First-principles data

NaBiF2Br2 in P4mm, #99 by PBE0 → calculated smallest valence-to-conduction band gap at the same k-point 3.179 eV
BaCaW2O8 in I-4 by SCAN (remark: doubtful) → CBM effective mass 2.07 m_0
CuGaBr4, two-dimensional crystal, under an in-plane biaxial strain of +1% by HSE → calculated smallest valence-to-conduction band gap at the same k-point 1.918 eV
RuCo in R-3m, #166 by GGA-PBEsol (remark: not the ground state) → average DOS within approximately ±0.2 eV of the Fermi level 1.394 states/eV per atom, average Fermi velocity 4.039 10⁵ m/s, spin polarization around the Fermi energy 2.75 %, maximum atom-resolved spin moment 0.617 Bohr magnetons
Mg2PdZn in P4/mmm, #123, under uniaxial strain of +1% in the [001] direction by revTPSS → V/N 16.4 A^3/atom
Y2ScInN4 in R3m, #160 by r²SCAN → formation energy per atom -1.48 eV per atom
Mg2CdZnO4 in P3m1, #156, P3m1 configuration, 10% heteroatomic pairs by GGA-PBE → formation energy per atom -1.91 eV per atom
VO2, two-dimensional crystal, constrained to the WO2 lattice by GGA-PBE → WF 7.60 eV
CsTlGe2Cl6 in P4/mmm, #123 by GW (G0W0 from PBE) → calculated smallest valence-to-conduction band gap at the same k-point 1.113 eV
ZrTiN2 in P4/mmm, -2.4% biaxial strain in the (001) plane, other dimensions held by PET-OMAD-S (machine-learned potential) (remark: without LO-TO splitting) → highest-frequency Γ mode without LO–TO splitting 648 1/cm
Fe3PtPd in P4mm, #99 by MACE-MPA-0 (machine-learned potential) (remark: without LO-TO splitting) → highest-frequency Γ mode without LO–TO splitting 234 1/cm
InSb in Pmmn, #59 by GGA-PBE → V/N 28.2 A^3/atom; vs measured: InSb (F-43m): volume = 34.12 Å³/atom (diffraction)